Calculated properties

Q: What does hybrid DFT (HSE06) give for SrGa2S4 (Fddd, No. 70)?
A: The calculated least direct gap is 4.01 eV, the density is 3.54 g/cm³ and the energy above competing phases is -53 meV/atom.

Task: estimate the hybrid DFT (HSE06) result for LaN (I4mm, No. 107).
Answer: calculated least direct gap 0.92 eV

Task: estimate the hybrid DFT (HSE06) result for ordered In0.25Ga0.75S (Pnma, No. 62).
Answer: calculated least direct gap 2.56 eV

Task: estimate the HSEsol result for Mg3HfTaN5 (P-1, No. 2).
Answer: calculated least direct gap 2.28 eV, density 7.98 g/cm³ and energy above competing phases 16 meV/atom

Q: What does hybrid DFT (HSE06) give for Bi2Zn3O6 (I-43m, No. 217)?
A: The calculated least direct gap is 3.70 eV, the density is 5.99 g/cm³ and the energy above competing phases is 46 meV/atom.

Task: estimate the hybrid DFT (HSE06) result for Al2Th2O5S2 (I4/mmm, No. 139).
Answer: calculated least direct gap 2.61 eV and calculated band gap with spin-orbit coupling 2.44 eV

Q: What does DFT (r2SCAN) give for ordered Cd0.5Zn0.5P2 (Pc, No. 7)?
A: The calculated least direct gap is 1.92 eV.

Task: estimate the r²SCAN+rVV10 result for InGaSeS2 (Cmc21, No. 36).
Answer: calculated least direct gap 2.06 eV

Q: What does r²SCAN+U give for Pb2MnUO6 (R3, No. 146)?
A: The calculated least direct gap is 0.97 eV.

Task: estimate the DFT-PBEsol result for Ho3NbO7 (P21/c, No. 14) (remark: 4f levels left out).
Answer: calculated least direct gap 2.78 eV

Task: estimate the hybrid DFT (HSE06) result for InGeAsS (R3m, No. 160).
Answer: calculated least direct gap 1.48 eV

Task: estimate the HSE06+D3 result for AlSi8S (P-3m1, No. 164).
Answer: calculated least direct gap 1.82 eV and density 2.36 g/cm³

Task: estimate the hybrid DFT (HSE06) result for TiBr2 (P63/mmc).
Answer: calculated least direct gap 1.18 eV

Q: What does hybrid DFT (HSE06) give for NaSrHgBi (P4/nmm, No. 129)?
A: The calculated least direct gap is 0.71 eV.

Q: What does hybrid DFT (HSE06) give for Al4V2O11 (P321, No. 150)?
A: The calculated least direct gap is 4.63 eV.

Q: What does HSE06+D3 give for ZnGa4Se5 (Cmcm, No. 63)?
A: The calculated least direct gap is 1.48 eV, the calculated band gap with spin-orbit coupling is 1.46 eV, the density is 5.02 g/cm³ and the energy above competing phases is 72 meV/atom.

Task: estimate the DFT-PBEsol result for CsTl2CuTiTe4 (P212121, No. 19).
Answer: calculated least direct gap 1.26 eV and calculated band gap with spin-orbit coupling 1.12 eV

Task: estimate the hybrid DFT (HSE06) result for Li2C2O4 (P21/c, No. 14).
Answer: calculated least direct gap 5.29 eV

Q: What does hybrid DFT (HSE06) give for Ge2SeS (P21/m)?
A: The calculated least direct gap is 1.58 eV and the calculated band gap with spin-orbit coupling is 1.52 eV.
When Ge2SeS (alloy, Pnma) is measured, the smallest direct gap is 1.38 eV (polarised absorption and photoreflectance) and the band gap is 1.28 eV (optical absorption).

Q: What does hybrid DFT (HSE06) give for Cs4ZnBeSn2Te8 (Cc)?
A: The calculated least direct gap is 1.15 eV.

Task: estimate the hybrid DFT (HSE06) result for Li2BaSiTe4 (I-42m, No. 121).
Answer: calculated least direct gap 1.36 eV

Q: What does hybrid DFT (HSE06) give for HgSn2Se3 (C2/c)?
A: The calculated least direct gap is 0.87 eV.

Task: estimate the hybrid DFT (HSE06) result for Bi2O2Se (I4/mmm, No. 139).
Answer: calculated least direct gap 2.19 eV, density 9.55 g/cm³ and energy above competing phases -29 meV/atom

Task: estimate the hybrid DFT (HSE06) result for Bi3PdGe2Sb3O18 (P312, No. 149).
Answer: calculated least direct gap 2.49 eV

Task: estimate the hybrid DFT (HSE06) result for Tl4BaS7 (Pmn21, No. 31).
Answer: calculated least direct gap 1.69 eV

Task: estimate the r²SCANh result for La2O2Te (I4/mmm).
Answer: calculated least direct gap 3.19 eV, density 6.48 g/cm³ and energy above competing phases -224 meV/atom

Q: What does hybrid DFT (HSE06) give for CaPtO3 (R-3)?
A: The calculated least direct gap is 3.46 eV.

Q: What does hybrid DFT (HSE06) give for YScSi2O4N2 (C2/c, No. 15)?
A: The calculated least direct gap is 5.09 eV and the calculated band gap with spin-orbit coupling is 4.85 eV.

Task: estimate the hybrid DFT (HSE06) result for PrScO3 (Pnma) (remark: 4f levels left out).
Answer: calculated least direct gap 6.10 eV
Experiment gives PrScO3 (Pnma) a band gap of 4.74 eV.

Task: estimate the hybrid DFT (HSE06) result for ordered Cs3SrSiS4I0.5Br0.5 (P21, No. 4).
Answer: calculated least direct gap 4.08 eV and calculated band gap with spin-orbit coupling 4.08 eV

Task: estimate the hybrid DFT (HSE06) result for NaNbO2 (P63/mmc, No. 194).
Answer: calculated least direct gap 2.41 eV and calculated band gap with spin-orbit coupling 2.29 eV

Q: What does hybrid DFT (HSE06) give for ScSbO4 (I41md, No. 109)?
A: The calculated least direct gap is 3.03 eV.